DFT results

According to GGA-PBEsol, TaNbCo6 in Fm-3m has a bulk resistivity at room temperature of 11.2 μΩ cm.
At the r²SCAN level, Pb5S2Se2Te in R3m (-1% uniaxial strain along [0001]) (remark: without LO-TO splitting) shows an ω_max(Γ) of 221 cm^-1.
According to LDA, AlB2-type VB2 in P6/mmm (+4.5% shear strain between [0001] and [1-100]) has an electronic DOS in a window of about ±0.2 eV centered on the Fermi energy of 0.390 states/eV per atom, an average band velocity magnitude at EF of 5.026 10⁵ m/s, an energy difference ΔE with respect to the unstrained lattice of 12.00 meV atom⁻¹ and a σ_shear of 11.36 GPa.
According to PET-OMat-S (machine-learned potential), Nb2VRh intermetallic in P4/mmm (remark: without LO-TO splitting) has an ω_max(Γ) of 276 cm^-1.
At the SevenNet-0 (machine-learned potential) level, Mg3Au2Ag3 intermetallic in P-62m shows a lowest q = 0 optical phonon frequency ν_opt (minus sign if imaginary) of 46.45 cm^-1.
At the revM06 level, the magnesium titanium nitride MgTiN2 in R-3m ((0001) in-plane biaxial strain of +1%) shows a calculated direct gap Eg,dir of 4.366 eV.
According to DD-r²SCANH, Na2ScO6I in R-3 has a calculated energy gap of 5.89 eV.
In experiments on unstrained Ca2CuO3 (Immm), the volume is 12.56 Å³/atom (diffraction). At the HSE level, the calcium copper oxide Ca2CuO3 in Immm ((100) in-plane biaxial strain of +2%) shows a V/N of 12.9 Å^3/atom.
At the optPBE-vdW level, AsBrZn2 in I-42d (remark: without LO-TO splitting) shows an ω_max(Γ) of 281 cm^-1.
According to GGA-PBEsol, the nickel tin fluoride NiSnF6 in R-3 (-1% uniaxial strain parallel to [0001]) has a largest atomic spin magnetic moment of 1.689 Bohr magnetons, an energy difference ΔE with respect to the unstrained lattice of 0.232 meV atom⁻¹ and a longitudinal stress in uniaxial tension (+) or compression (−) of -0.563 GPa.
According to PET-OMAD-S (machine-learned potential), Cu3Al in P63/mmc (remark: without LO-TO splitting) has an ω_max(Γ) of 295 cm^-1.
According to vdW-DF-C09, the rubidium yttrium thallium sulfide RbY2TlS4 in P-6m2 has an electron effective mass m* of 0.79 m_e.
According to optB88-vdW, the sodium strontium phosphide NaSrP in F-43m has an electron effective mass m* of 0.21 m_e.
According to DD-RSH-CAM, the lithium titanium nitride Li2TiN2 in P-3m1 has a calculated direct gap Eg,dir of 3.033 eV.
At the N12-SX level, O6SeTe in R-3 (+1.2% uniaxial strain parallel to [0001]) shows a calculated energy gap of 2.53 eV.
At the r²SCAN level, In5As4Sb in I-4m2 (+0.8% uniaxial strain along [001]) shows an energy difference ΔE with respect to the unstrained lattice of 0.295 meV atom⁻¹ and a longitudinal stress in uniaxial tension (+) or compression (−) of 0.395 GPa.